Computed values

crystal  space group  case  theory  remark  result  lab value
trigonal Ag₈Li  #164  -  DFT-r2SCAN  -  V/N 17 Å3/atom  -
tetragonal TiPt₂  #141  -  MACE-MPA-0 (machine-learned potential)  -  heat of formation -0.9 eV atom⁻¹  -
YCo5  P6/mmm  +1.5% shear strain between [11-20] and [1-100]  PET-OMat-S (machine-learned potential)  -  energy difference ΔE with respect to the unstrained lattice 0.453 meV atom⁻¹; shear stress 0.696 GPa  -
Au4Ag2Sn3  C2/m  -  DFT-HSE06  -  V/N 20 Å3/atom  -
CoPdSi2  P4mm  -  DFT-r2SCAN  -  heat of formation -0.3 eV atom⁻¹  -
BiTlF6  Fm-3m  -  DFT-HSE06  -  theoretical energy band gap 3.4 eV  -
tetragonal Co₄Pt₅Cu  #123  +3% equibiaxial strain in (001)  DFT-PBEsol  doubtful  magnetocrystalline anisotropy energy (positive for an easy axis) 0.081 meV atom⁻¹; magneto-crystalline anisotropy energy (MAE) per volume (positive values favour an easy axis) 0.972 MJ/m³  -
tetragonal CrHfF₆  #139  ferromagnetic configuration  SCAN+rVV10  -  max. atomic spin moment ms 3.755 Bohr magnetons  -
CS2  P42/mnm  at 0.5 GPa  r²SCAN+D3(BJ)  -  V/N 25 Å3/atom  -
cubic V₆MnCo  #200  -  SevenNet-l3i5 (machine-learned potential)  -  vL (polycrystal) 6.711 km/s; S-wave velocity of the polycrystalline material 3.140 km/s; elastic Debye temperature θD 452.3 K  -
cubic TiCo  #221  -3.6% [111] uniaxial strain  PET-OMat-S (machine-learned potential)  -  energy difference ΔE with respect to the unstrained lattice 10.28 meV atom⁻¹; stress along the uniaxial loading direction (positive for tension) -7.024 GPa  -
rhombohedral Sn₂Ge₂Si₃  #160  -0.8% equibiaxial strain in (0001)  SevenNet-l3i5 (machine-learned potential)  -  V/N 25 Å3/atom  -
hexagonal V₄ZnAlC₂  #187  +3% [11̄00] uniaxial strain  DFT-PBEsol  -  V/N 12 Å3/atom  -
Sr2PtGe  R3m  -  DFT-PBEsol  -  lowest zone-center optical phonon frequency (negative if imaginary) 80.39 cm⁻¹  -
monoclinic BaMoW₂Se₃  #11  -  DFT-r2SCAN  -  lattice parameter along the a axis 9.058 Å; b-axis lattice constant 4.490 Å; lattice parameter c 9.058 Å; crystal density 8.708 g/cm3; mean nearest-neighbour (NN) spacing 2.770 Å; cell angle beta (conventional cell) 119.8 deg  -
tetragonal Sr₂HfTiO₆  #123  at 5 GPa  MACE-MPA-0 (machine-learned potential)  -  V/N 13 Å3/atom  -
wurtzite-derived Zn₂PN₃  -  -  DFT-PBEsol  -  V/N 10 Å3/atom  -
tetragonal Ag₂CuAlS₄  #82  -  PET-MAD-S 1.6 (machine-learned potential)  -  heat of formation -0.5 eV atom⁻¹  -
rhombohedral KNbO₃  #160  -4.5% equibiaxial strain in (112̄0)  SCAN+rVV10  -  V/N 12 Å3/atom  unstrained KNbO3 (P4mm): volume 12.98 Å³/atom (diffraction)
orthorhombic CaIrPb₂  #63  -1% equibiaxial strain in (001)  DFT-r2SCAN  -  electronic density of states near the Fermi level (within about 0.2 eV) 0.484 states/eV per atom; energy difference ΔE with respect to the unstrained lattice 1.195 meV atom⁻¹; average in-plane stress (tensile positive) -0.750 GPa  -
tetragonal MgPb₂S₂Se  #107  -  DFT-r2SCAN  doubtful  CBM effective mass 0.20 m_e  -
monoclinic Ni₈Sn₃  #12  -  DFT-HSE06  -  V/N 13 Å3/atom  -
AlAu3O6  C2/m  +1% uniaxial strain along [010]  DFT-PBEsol  -  theoretical smallest direct gap 1.006 eV  -
rhombohedral TiMoCo₁₀  #148  -  SevenNet-l3i5 (machine-learned potential)  -  heat of formation -0.1 eV atom⁻¹  -